First-principles data

Calculations on the (100) surface of Tl2CdSnTe4 (I-42m) (t_film = 4.3 Å) with r²SCAN+rVV10 yield an ionization potential (IP) of 5.40 eV.

Experiment gives HfSiO4 (I41/amd) a formation enthalpy of -2050 kJ/mol (powder, 298 K, drop solution calorimetry). Calculations on HfSiO4 (P21) with DFT (PBEsol) yield a formation enthalpy of -3.01 eV per atom.

With DFT (PBEsol), we obtain for the (100) surface of LiCoPO4 (I-4) (t_film = 4.8 Å) an electron affinity (EA) of 4.96 eV.

Calculations on Ga on the Ge site in ordered TiSi0.5Ge0.5 (Pmmm) (ε_biaxial = -1.2%, strain plane (100) in the ordered-cell basis, doping level 1/8) with DFT-LDA (remark: doubtful: it includes the strain energy of another functional's geometry) yield an energy of substitution of 0.17 eV.